PET-OMAD-S (machine-learned potential) run on AlBP2 (P-4m2), +0.5% biaxial strain in the (001) plane finished: mean lattice thermal conductivity at 300 K = 93.64 W/(m K), lattice thermal conductivity across the c axis at 300 K = 101.1 W/(m K), lattice thermal conductivity along the c axis at 300 K = 78.65 W/(m K), mean lattice thermal conductivity at 300 K with a single isotope of each element = 95.03 W/(m K)
DFT-PBEsol run on Cd3MgSeTe3 (R3m) (remark: doubtful) finished: mean lattice thermal conductivity at 300 K = 3.591 W/(m K), lattice thermal conductivity across the c axis at 300 K = 3.929 W/(m K), lattice thermal conductivity along the c axis at 300 K = 2.914 W/(m K), mean lattice thermal conductivity at 300 K with a single isotope of each element = 3.638 W/(m K)
PET-OMat-S (machine-learned potential) run on chalcopyrite BeSiN2 (I-42d), at 5 GPa finished: mean lattice thermal conductivity at 300 K = 182.0 W/(m K), lattice thermal conductivity across the c axis at 300 K = 174.2 W/(m K), lattice thermal conductivity along the c axis at 300 K = 197.5 W/(m K), mean lattice thermal conductivity at 300 K with a single isotope of each element = 190.7 W/(m K)
PET-OMat-S (machine-learned potential) run on tetragonal zircon bismuth vanadium tetraoxide (I4₁/amd, #141) finished: mean lattice thermal conductivity at 300 K = 1.897 W/(m K), lattice thermal conductivity across the c axis at 300 K = 1.475 W/(m K), lattice thermal conductivity along the c axis at 300 K = 2.740 W/(m K), mean lattice thermal conductivity at 300 K with a single isotope of each element = 1.898 W/(m K) [observed: BiVO4 (C2/c): thermal conductivity 1.74 W/(m K) (polycrystal, 96% dense, 295 K, laser flash diffusivity with DSC heat capacity)]